Calculated properties

Task: estimate the HSE06 hybrid DFT result for LaInSi (P63/mmc).
Answer: density of states N(E) averaged over approximately EF ± 0.2 eV 0.161 states/eV per atom

Q: What does DFT (PBEsol) give for trigonal ordered Sn₀.₂Si₀.₈C (P3m1)?
A: The wavenumber of the lowest-lying optical phonon at the Brillouin zone centre (negative if imaginary) is 100.4 cm⁻¹, the average high-frequency dielectric constant is 7.674, the lattice thermal conductivity at 300 K, averaged over x, y and z is 140.3 W/(m K), the lattice thermal conductivity perpendicular to the c axis at 300 K is 183.7 W/(m K), the average κL at 300 K (isotopically pure) is 175.1 W/(m K) and the direction-averaged n(0) is 2.770.

When Ru (P63/mmc) is measured, the volume is 13.55 Å³/atom (diffraction).
Q: What does r2SCAN meta-GGA give for rhombohedral ruthenium metal (R-3m)?
A: The V/N is 14 Å^3/atom.

Q: What does DFT (PBEsol) give for tetragonal NbVF₆ (I4/mmm) (+4.5% biaxial strain in the (001) plane, other dimensions held)?
A: The average nearest-neighbour interatomic distance is 2.018 angstrom, the shortest F–neighbor distance in the first coordination shell is 1.969 angstrom and the longest F bond length in the first coordination shell is 2.108 angstrom.

Q: What does HSE06 hybrid DFT give for monoclinic NaGeH (P2₁/m)?
A: The computed lowest direct bandgap is 0.677 eV.

In experiments on unstrained ZnS (15-layer polytype, R3m), the volume is 19.85 Å³/atom (diffraction).
Q: What does DFT (PBEsol) give for 15R-zinc sulphide (+1.5% biaxial strain in the (0001) plane)?
A: The V/N is 20 Å^3/atom.

Task: estimate the r2SCAN meta-GGA result for orthorhombic Li₃Nb₂VCo₃Al₃ (Imm2).
Answer: E_form -0.3 eV atom⁻¹

Task: estimate the DFT (PBEsol) result for tetragonal Zn₄As₂IBr (I-4).
Answer: orientationally averaged effective hole mass (harmonic average) 0.566 mₑ, isotropic shear modulus μ (Hill approximation) 16.94 GPa, Hill-averaged Young's modulus 44.74 GPa, highest Γ-point phonon frequency of the simulation cell 293.5 cm⁻¹, formation energy referenced to the I-42d phases of Zn₂AsBr and Zn₂AsI 4.700 meV per atom and polycrystalline Poisson's ratio ν (Hill average) 0.321

Task: estimate the optB88-vdW result for Sc2Cu2Zn (Immm) (remark: doubtful: it includes the strain energy of another functional's geometry).
Answer: E_form -0.3 eV atom⁻¹

Q: What does DFT (PBEsol) give for triclinic ordered KI₁.₅Cl₀.₅ (P-1)?
A: The elastic Debye temperature θD is 102.9 K.

Task: estimate the HSE06 hybrid DFT result for Mg3ZnSTe3 (Pmm2).
Answer: computed bandgap 2.5 eV

Task: estimate the r2SCAN meta-GGA result for tetragonal Ni₂CuGa (P4/mmm).
Answer: density 9.198 g/cm³, average nearest-neighbour interatomic distance 2.487 angstrom, lattice parameter a 3.673 angstrom, c 3.353 angstrom and ⟨dNN⟩ (Ni site, 12-fold coordination) 2.524 angstrom

Task: estimate the HSE06+D3(BJ) result for VMoS3Se (P1).
Answer: V/N 16 Å^3/atom

Q: What does r2SCAN meta-GGA give for trigonal ordered AlP₀.₅Sb₀.₅ (P3m1) (+3% biaxial strain in the (0001) plane, other dimensions held)?
A: The computed bandgap is 0.5 eV.

Task: estimate the DFT (PBEsol) result for cubic ZrNbMoCu (F-43m) (on the lattice of ZrNbMoIr).
Answer: electron-phonon resistivity at 300 K 28 μΩ cm

Q: What does DFT (PBEsol) give for orthorhombic Na₄PdPtH₄ (Cmmm)?
A: The bulk modulus K is 30 GPa.

Task: estimate the r2SCAN meta-GGA result for orthorhombic Y₂Ir₂In (Immm) (+3% biaxial strain in the (100) plane).
Answer: longest Ir bond length in the first coordination shell 3.471 angstrom and strain along the (100) plane normal -3.109 %

Task: estimate the AM05+SOC result for monoclinic FrRbSe₂S₂ (C2/m).
Answer: density of states N(E) averaged over approximately EF ± 0.4 eV 0.462 states/eV per atom

Measurements on unstrained LaGaO3 (Pnma) find a band gap of 4.4 eV.
Task: estimate the HISS result for orthorhombic lanthanum gallate (+1.5% biaxial strain in the (001) plane, other dimensions held).
Answer: computed bandgap 6.1 eV

Q: What does HSE03+SOC give for La2C (P-3m1) (on the lattice of Y2C)?
A: The density of states N(E) averaged over approximately EF ± 0.2 eV is 0.362 states/eV per atom and the average Fermi velocity is 3.177 10⁵ m/s.

Task: estimate the HSE12s result for rhombohedral AuNO₃ (R3c) (on the lattice of AgNO3) (remark: doubtful: a control may not isolate what it is meant to, or may not be quite as described).
Answer: computed bandgap 2.4 eV

Q: What does r2SCAN+D3(BJ)-ATM give for tetragonal LuSbO₄ (I4₁/a)?
A: The computed lowest direct bandgap is 3.081 eV.

Task: estimate the DFT (PBEsol) result for Y2Si3Al3 (Pmmm) (on the lattice of Y2Ga3Al3).
Answer: density of states N(E) averaged over approximately EF ± 0.2 eV 0.465 states/eV per atom

In experiments on ZrO2 (P42/nmc), the highest zone-centre phonon is 648 cm⁻¹ (tetragonal, powder, Raman spectroscopy).
Task: estimate the DFT (PBEsol) result for ZrO2 (P42/nmc) (remark: without LO-TO splitting).
Answer: top zone-centre optical mode 641 cm⁻¹